DFT results

Ti<sub>3</sub>NbMo<sub>2</sub>C<sub>6</sub> (C2/m, monoclinic) was studied in DFT (r2SCAN), where its density equals 6.69 g/cm³, its energy above competing phases equals 79 meV/atom, its cohesive energy equals 7.07 eV/atom and its states at Fermi level equals 0.36 per eV per atom. Tl₂Hg₄AlCl₉ (#1) was studied in HSEsol, where its formation energy equals -1.0 eV/atom. Be2Si (Fm-3m) (no spin) was studied in DFT (r2SCAN), where its volume equals 12 Å³/atom. Within ensemble Monte Carlo (on r²SCAN's valleys corrected by HSE06, with an input set by hand), CuPt-ordered InGaP2 (R3m) (bands: hse06, direction: fastest, kelvin: 300, field: 20, length: 50, height: 0.35) (remark: with an input chosen by hand) is found to have a mean velocity of electrons over their first 50 nm at 20 kV/cm of 1.93 10⁷ cm/s and an electron mobility along the field by Monte Carlo of 3600 cm²/(V s). Within r²SCAN+rVV10, LiGa4As3Te2 (I-4m2) is found to have a magnetic moment of 0.0 μB/atom. ScRhAl<sub>2</sub> (Cmcm, orthorhombic) was studied in DFT (PBEsol), where its computed band gap equals 0.0 eV. In experiments on TaC (Fm-3m), the volume is 11.04 Å³/atom (diffraction). Within DFT (r2SCAN), rock-salt TaC (Fm-3m) is found to have a volume of 11 Å³/atom. In experiments on KI (Fm-3m), the band gap is 6.2 eV (rocksalt). rock-salt KI was studied in hybrid DFT (HSE06), where its computed band gap equals 5.0 eV. Within r²SCAN, from the optical spectrum, Pd<sub>3</sub>CuZn<sub>5</sub> (C2/m, monoclinic) is found to have a plasma energy of the free electrons of 6.54 eV. Within DFT (r2SCAN), BaPd<sub>2</sub>Sb<sub>2</sub> (P4/nmm, tetragonal) is found to have a highest vibration at Γ, without the longitudinal shift of 154 cm⁻¹ and a lowest optical vibration of -23 cm⁻¹. Within r²SCAN+U, InV3O8 (P1) is found to have a largest atomic moment of 0.83 μB and a magnetisation of 0.16 T. Within DFT (r2SCAN), FeIn (P4/mmm, tetragonal) is found to have a magnetic moment of 0.0 μB/atom. Within DFT (r2SCAN), the (211) surface of Ta2NbRh (Fm-3m) is found to have a surface energy of 2.8 J/m2. Within r²SCAN+rVV10, ZnP<sub>8</sub>Te (P2<sub>1</sub>/m, monoclinic) is found to have a magnetic moment of 0.0 μB/atom. Within anisotropic Eliashberg theory in r²SCAN, ThAu<sub>2</sub> (P6/mmm, hexagonal) is found to have a superconducting temperature by anisotropic Eliashberg theory in r2SCAN of 0.1 K. Within anisotropic Eliashberg theory in r²SCAN, V3S (I-42m) is found to have a superconducting temperature by anisotropic Eliashberg theory in r2SCAN, with any correction for spin-orbit coupling of 4.8 K. Within DFT (r2SCAN), BaCd<sub>2</sub>Sb<sub>2</sub> (P6<sub>3</sub>/mmc, hexagonal) is found to have a computed band gap of 0.0 eV. Tm<sub>3</sub>Ag<sub>3</sub>Sb<sub>4</sub> (I-43d, cubic) was studied in r²SCAN+rVV10 (remark: 4f moments left out), where its magnetic moment equals 0.0 μB/atom. ZrMo<sub>6</sub>S<sub>8</sub> (P1, triclinic) was studied in DFT (r2SCAN), where its formation energy equals -1.0 eV/atom. Within Meep, on r²SCAN with the gap of HSE06, SrZnOS (R3m, rhombohedral) is found to have a wire-grid extinction ratio at 193 nm of 34.1 dB and a wire-grid transmittance at 193 nm of 23 %. Ba<sub>4</sub>ZnGaN<sub>4</sub> (I4<sub>1</sub>/amd, tetragonal) was studied in r²SCAN+rVV10, where its density equals 5.56 g/cm³, its energy above competing phases equals 59 meV/atom, its cohesive energy equals 3.92 eV/atom and its states at Fermi level equals 0.31 per eV per atom. Within DFT (r2SCAN), MgZr<sub>6</sub>Al<sub>3</sub>C<sub>8</sub> (Pm, monoclinic) is found to have a formation energy of -0.7 eV/atom. A (101) slab of FeCoSi<sub>2</sub> (P2<sub>1</sub>/m, monoclinic) was studied in DFT (r2SCAN), where its surface energy equals 2.3 J/m2. Within DFT (r2SCAN), Ta<sub>2</sub>CoNi<sub>4</sub> (C2/m, monoclinic) is found to have a magnetic moment of 0.0 μB/atom.